{"formula": "cubic UNi4Zn", "sg": "F-43m", "xc": "HSE06", "average DOS within approximately ±0.4 eV of the Fermi level [states/eV per atom]": 0.684}
{"formula": "AuSbS2", "sg": "P-1", "case": "(001) surface, 11.9 Å film", "xc": "r2SCAN", "surface energy γ [J/m2]": 0.2}
{"formula": "orthorhombic Zn2CuAg12", "sg": "Immm", "xc": "r2SCAN", "calculated band-gap energy [eV]": 0.0}
{"formula": "rhombohedral SrLa2ZrO6", "sg": "R3", "case": "N at the O position (next to 1 Zr), N doping level: 4.17%", "xc": "PBEsol", "calculated largest energy gap near the Fermi level [eV]": 3.188, "calculated HOMO-LUMO gap [eV]": 0.284}
{"formula": "monoclinic RhCu2Zn5", "sg": "C2/m", "case": "neutral Rh on the Zn site (next to 4 Rh and 8 Zn), 32-site supercell", "xc": "r2SCAN", "average outward movement of the atoms coordinating the defect site [Å]": -0.003, "largest host-atom relaxation distance [Å]": 0.155}
{"formula": "trigonal GaB3N3P (11-20) surface", "sg": "P3m1", "case": "t_film = 7.2 Å", "xc": "HSE06", "calculated minimum direct band gap [eV]": 1.610}
{"formula": "rhombohedral Y4C2Te (11-20) surface", "sg": "R-3m", "case": "t_film = 9.2 Å", "xc": "r2SCAN+SOC", "remark": "doubtful: it includes the strain energy of another functional's geometry", "surface energy γ [J/m2]": 1.1}
{"formula": "BaCdS2", "sg": "Pnma", "xc": "HSE06", "calculated band-gap energy [eV]": 2.7}
{"formula": "cubic La2Hf3O9", "sg": "I23", "case": "vanadium at the Hf position, 1 of 6 replaced", "xc": "r2SCAN", "total spin magnetic moment of the cell [Bohr magnetons]": 1, "highest spin moment of any atom [Bohr magnetons]": 0.816}
{"formula": "orthorhombic W2Ir3Co3", "sg": "Amm2", "xc": "BEEF-vdW", "average DOS within approximately ±0.4 eV of the Fermi level [states/eV per atom]": 0.704, "spin polarization near EF [%]": -2.10, "highest spin moment of any atom [Bohr magnetons]": 0.768}
{"formula": "tetragonal mercury(II) sulfide (101) surface", "sg": "P42/mnm", "case": "t_film = 14.4 Å", "xc": "LDA", "CBM depth below vacuum [eV]": 4.2}
{"formula": "monoclinic KTcO3", "sg": "P21/m", "xc": "PBEsol", "remark": "doubtful", "electron effective mass m* [m_0]": 1.99}
{"formula": "tetragonal SrCoZnP", "sg": "P4/nmm", "xc": "PBEsol", "magnetic moment [μB per atom]": 0.1}
{"formula": "monoclinic SrRhO4", "sg": "C2/c", "xc": "EV93", "average DOS within approximately ±0.4 eV of the Fermi level [states/eV per atom]": 0.488, "spin polarization near EF [%]": 33.57, "highest spin moment of any atom [Bohr magnetons]": 1.181}
{"formula": "RuCoNiAl", "sg": "I-4m2", "xc": "PBEsol", "longitudinal sound velocity vl (polycrystalline) [km s⁻¹]": 5.962, "vt (polycrystal) [km s⁻¹]": 2.840, "Debye temperature (elastic) [K]": 416.2}
{"formula": "rocksalt yttrium monosulphide (001) surface", "case": "t_film = 16.4 Å", "xc": "r2SCAN", "WF [eV]": 2.2}
{"formula": "tetragonal cadmium diarsenide", "sg": "I4122", "case": "W at the Cd position, 1 of 8 replaced", "xc": "HSE06", "remark": "doubtful: it includes the strain energy of another functional's geometry", "substitutional energy [eV]": 3.8}
{"formula": "rhombohedral Sr4NiO6", "sg": "R-3c", "case": "Se at the O position, Se doping level: 8.33%", "xc": "PBEsol", "remark": "doubtful: the moment doesn't fit the electron count, so bands are partly filled on this k-mesh", "total spin magnetic moment of the cell [Bohr magnetons]": 0.667, "highest spin moment of any atom [Bohr magnetons]": 0.262}
{"formula": "trigonal Ca2Ag6Zn (0001) surface", "sg": "P-3m1", "case": "t_film = 12.1 Å", "xc": "r2SCAN+D3(BJ)-ATM", "remark": "doubtful", "average DOS within approximately ±0.2 eV of the Fermi level [states/eV per atom]": 0.291}
{"formula": "tetragonal Rb2N3I", "sg": "P4/mbm", "case": "Te at the I position, 1 of 8 replaced", "xc": "HSE06", "unit-cell parameter a [Å]": 6.330, "unit cell dimension c [Å]": 8.229, "mean distance between the dopant and its 18 nearest neighbours [Å]": 4.116, "per-atom volume change ΔV/V0 [%]": 0.305}
{"formula": "monoclinic AgGaSe2O8", "sg": "C2/m", "case": "neutral O vacancy (site 1 of 3), pure-element reservoirs, 48-atom supercell", "xc": "r2SCAN+D3(BJ)-ATM", "E_form [eV]": 1.1}
{"formula": "triclinic Ta2Nb2As3P5", "sg": "P1", "xc": "PBEsol", "E_form [eV atom⁻¹]": -0.7}
{"formula": "MnCoGe", "sg": "P63/mmc", "xc": "HSEsol", "average DOS within approximately ±0.4 eV of the Fermi level [states/eV per atom]": 0.257, "spin polarization near EF [%]": -3.20, "highest spin moment of any atom [Bohr magnetons]": 3.745, "measured": "ordered moment = 2.4 μB (hexagonal Ni2In-type, for Mn, NMR)"}
{"formula": "Nb2MoCN2", "sg": "P3m1", "case": "neutral Mo vacancy, 24-atom cell, from the pure elements", "xc": "TM", "remark": "doubtful: it includes the strain energy of another functional's geometry", "E_form [eV]": 5.5}